Computed values

formula & symmetry & functional & V/N [Å^3/atom] & lab value \\
\hline
LiCo(CO$_3$)$_2$ & #148 & r²SCAN+U & 8.5 & - \\
ScTiPt2 & Cmcm & DFT-r2SCAN & 17.2 & - \\
Zr2SnO6 & P321 & r²SCAN+rVV10 & 12.4 & - \\
V2MoO5 & P-1 & r²SCAN+U & 10.9 & - \\
BiFe3O6 & R-3 & r²SCAN+U+rVV10 & 12.4 & - \\
Zr3PtB3 & Cmcm & DFT-r2SCAN & 13.5 & - \\
Ba$_3$GaAs$_3$ & #62 & HSEsol & 31.8 & volume 32.41 Å³/atom (200 K, diffraction) \\
Mo$_5$P$_3$ & #38 & r²SCAN+rVV10 & 14.7 & - \\
HfCO$_4$ & #1 & r²SCAN+rVV10 & 12.9 & - \\
Tl2NiGeO5 & P-1 & r²SCAN+U & 14.3 & - \\
Bi$_2$IrSe$_5$ & #2 & r²SCAN+rVV10 & 27.3 & - \\
HfMn$_3$Rh$_3$Pd & #166 & DFT-r2SCAN & 15.1 & - \\